First-principles data

RuNbO4 (100) surface (#113), film thickness 7.2 Å by PBEsol → work function 6.2 eV
ZrTa2 (10-10) surface (#194), film thickness 9.6 Å by HISS → work function 3.9 eV
La2PdCuO6, (11-20) thin film, about 8 Å thick, with sulfur in place of the outermost oxygen by r2SCAN (remark: doubtful: a missing or small moment may come from starting with too little spin, or none) → work function 6.7 eV
tantalum(IV) selenide (#64), atomically thin sheet, 3-layer-thick film by HSEsol+SOC → work function 5.6 eV [experiment: TaSe2 (P63/mmc): work function 5.5 eV (film, 4 layers, in-situ ultraviolet photoemission)]
Ni3In2 (P63/mmc), (10-11) surface, 8.5 Å film by r2SCAN+rVV10 → work function 4.5 eV
Zr2ZnIn, (100) thin film, t_film ≈ 11 Å, surface ∥ parent {110}_tet, Cd replacing the outermost In by HSE06 → work function 3.9 eV
Mg5Bi, (10-10) thin film, ~8 Å thick ({11-20} of the parent hexagonal lattice), outermost Mg replaced by Cd by PBEsol → work function 3.8 eV
LiZrSe2 (P-3m1), (11-20) surface, 11.0 Å film by mBEEF → work function 4.4 eV
Mg4ScZn5 (110) surface (#123), film thickness 9.2 Å by r2SCAN (remark: doubtful: the cells may differ in a second way, such as a distortion that only some of them made, so their differences needn't come from the stated change) → work function 3.8 eV
CuAl5 (Pmmm), (110) surface, 11.2 Å film by rev-vdW-DF2 → work function 4.3 eV
ZrRuFeSn (110) surface (#216), film thickness 6.7 Å by HSE06 (remark: doubtful: this k-mesh is coarse for a metal) → work function 4.1 eV
VFeGa (I4mm), (110) surface, 6.0 Å film by r2SCAN → work function 4.7 eV
Ca4LaSe5, (001) thin film, ~15 Å thick ({100} of the parent cubic lattice), outermost Ca replaced by Zn by SG4 (remark: doubtful) → work function 5.2 eV
hcp elemental silver (10-11) surface, film thickness 10.9 Å by HSE06 → work function 4.1 eV [experiment: Ag (Fm-3m): work function 4.26 eV (flagged relatively uncertain, photoemission)]
TiCo (Cmcm), (001) surface, 7.9 Å film by r2SCAN+rVV10 → work function 4.5 eV
Ba4CaZn (110) surface (#123), film thickness 8.7 Å by r2SCAN → work function 2.3 eV
LaZrSi (100) surface (#129), film thickness 8.5 Å by HSE06 → work function 2.9 eV
MnAl4, (110) thin film, ~9 Å thick ({210} of the parent cubic lattice), outermost Al replaced by Tl by r2SCAN (remark: doubtful) → work function 4.0 eV
Pt4Pd5Zn4, (110) thin film, thickness: approx. 14 Å, indexing: ordered cell, substitution: Au for outermost Pt by optB88-vdW → work function 4.8 eV
Ti2CuH2 (I4/mmm), (100) surface, 4.7 Å film by r2SCAN → work function 3.6 eV
LaAg2SnGe (100) surface (#107), film thickness 4.4 Å by r2SCAN → work function 3.9 eV
La3Ga2Ge4 (010) surface (#12), film thickness 8.5 Å by r2SCAN → work function 3.7 eV
Ti2TaMo6 (010) surface (#12), film thickness 6.6 Å by r2SCAN → work function 4.8 eV
WCr8 (110) surface (#139), film thickness 18.2 Å by PBEsol → work function 4.9 eV